Compound	Space group	Case	Theory	Remark	Result	observed
SnWO5	Pmc21	+1% uniaxial strain along [001]	MACE-MPA-0 (machine-learned potential)	-	E(ε) − E(0) 0.185 meV per atom; stress along the uniaxial loading direction (positive for tension) 0.353 GPa	-
Ba2ZrPbO6	Fm-3m	+1% biaxial strain in the (111) plane	GGA-PBEsol	-	static dielectric constant ε_0 56	-
KGaGeO4	P63, No. 173	-	GGA-PBEsol	-	heat of formation -1.9 eV atom⁻¹	-
ordered ZnS0.5Te0.5	P3m1, No. 156	-	Stillinger-Weber (force field)	-	mean atomic volume 24 Å3/atom	-
Fe5B2Ge	I4/mcm	-	GGA-PBE	-	D_calc 7.537 g cm⁻³; mean nearest-neighbour (NN) spacing 2.120 Å; cell parameter a 5.574 Å; unit-cell edge length c 10.59 Å; average Ge-site bond length (10 nearest neighbors) 2.468 Å	-
CuInTe2	P3m1	-	PET-MAD-S 1.6 (machine-learned potential)	without LO-TO splitting	ω_max(Γ) 195 cm^-1	-
CuInAl	Amm2	-	GGA-PBE	-	average DOS within approximately ±0.4 eV of the Fermi level 0.347 states/eV per atom	-
Ba2HfNbO6	P4/mmm, No. 123	-	MACE-MPA-0 (machine-learned potential)	-	G_VRH 81.14 GPa; Hill-averaged Young's modulus 207.3 GPa; c11 293.7 GPa; c12 84.16 GPa; c13 88.93 GPa; c33 286.2 GPa	-
PbSnP2	R3m, No. 160	-	PBE+D3	-	mean atomic volume 32 Å3/atom	-
Ru3PtNiSi5	P4mm, No. 99	-	GGA-PBEsol	doubtful: it includes the strain energy of another functional's geometry	heat of formation -0.5 eV atom⁻¹	-
La2Cl3I3	Amm2	-1.5% uniaxial strain along [100]	HSEsol	-	theoretical band gap E_g 2.7 eV	-
Pb2ZnSeTe2	P3m1, No. 156	external pressure of 6 GPa	r2SCAN meta-GGA	-	change in cell volume -15.57 %	-
Cd3SeTe2	I-4m2, No. 119	biaxially strained by +1.6% in the (001) plane	PBE0@PBE	doubtful: the k-mesh, or the interpolation on it, may be too coarse	theoretical band gap E_g 1.9 eV	-
rocksalt SnSe	-	biaxially strained by -2% in the (001) plane	GGA-PBEsol	-	theoretical band gap E_g 0.0 eV	unstrained SnSe (orthorhombic distorted rocksalt): band gap 0.9 eV
YPbPSe	P4/mmm, No. 123	at the lattice parameters of YPbPS	GGA-PBE	-	incompressibility 83 GPa	-
orthorhombic perovskite LaScO3	-	-	GGA-PBEsol	-	cell parameter a 5.764 Å; unit cell dimension b 8.039 Å; unit-cell edge length c 5.639 Å; D_calc 5.894 g cm⁻³; mean nearest-neighbour (NN) spacing 2.144 Å; shortest La nearest-neighbour distance 2.367 Å	a = 5.794, b = 8.095, c = 5.678 Å (295 K, on the paper's own axes), density 5.786 g/cm³ (perovskite, from unit-cell volume)
SrPbTi2O6	I-42m, No. 121	biaxially strained by -0.5% in the (001) plane	GGA-PBE	-	directionally averaged hole effective mass (harmonic mean) 1.004 m0	-
ScMnC2	R-3m, No. 166	-	SevenNet-0 (machine-learned potential)	doubtful: it relaxed to a cell whose proportions differ from the given one's by over 8%	G_VRH 76.78 GPa; Hill-averaged Young's modulus 205.1 GPa; c11 315.8 GPa; c12 178.9 GPa; c13 162.3 GPa; c33 250.3 GPa	-
GaAlB2N4	Cm, No. 8	biaxially strained by -1% in the (100) plane	r2SCAN+D3(BJ)	-	theoretical min. direct gap 4.544 eV	-
ordered Ga0.5Al0.5Sb	P3m1, No. 156	-	HSE06@PBE	-	theoretical band gap E_g 0.9 eV	-
YScAl4N6	Cm	-	PBEsol0	-	theoretical min. direct gap 4.588 eV	-
MoN	I4/mmm, No. 139	-	GGA-PBE	doubtful: the k-mesh, or the interpolation on it, may be too coarse	average DOS within approximately ±0.2 eV of the Fermi level 0.457 states/eV per atom	-
GaAl3AsSb3	Cm, No. 8	biaxially strained by +2% in the (100) plane	PBE+D3(BJ)	doubtful: the gap is so narrow that the bands may be inverted	m_e* 0.05 m0	-
GeSc2Te4	-	sheet, +1.6% uniaxial strain along a shortest lattice vector	HSE06 hybrid DFT	-	conduction band minimum below the vacuum level 4.2 eV	-
PbCdSe2	R-3m, No. 166	-	GGA-PBEsol	-	heat of formation -0.5 eV atom⁻¹	-
PdCd	P-6m2, No. 187	-	r2SCAN meta-GGA	-	average DOS within approximately ±0.2 eV of the Fermi level 0.372 states/eV per atom; average Fermi velocity 8.572 10⁵ m/s; G_VRH 32.11 GPa; Hill-averaged Young's modulus 88.14 GPa; c11 128.9 GPa; c12 90.21 GPa	-
Cd3Zn3S5Se	P3m1, No. 156	-	DFT-LDA	-	m_e* 0.11 m0	-
Hf2Ni2Sn	P4/mbm, No. 127	+2.25% [100] uniaxial strain	MS2	-	average DOS within approximately ±0.2 eV of the Fermi level 0.434 states/eV per atom	-
PbZn4SeTe4	R3m, No. 160	-	DFT-LDA	-	heat of formation -0.4 eV atom⁻¹	-
Ba2TiPbO6	Amm2, No. 38	-	SevenNet-0 (machine-learned potential)	-	heat of formation -2.4 eV atom⁻¹	-
Sn4Si4Te9S3	P1, No. 1	-	rVV10	-	theoretical min. direct gap 0.983 eV	-
Y2Sc2InN5	P1, No. 1	P1 chemical order, 63% hetero-pairs	GGA-PBEsol	-	m_e* 0.34 m0	-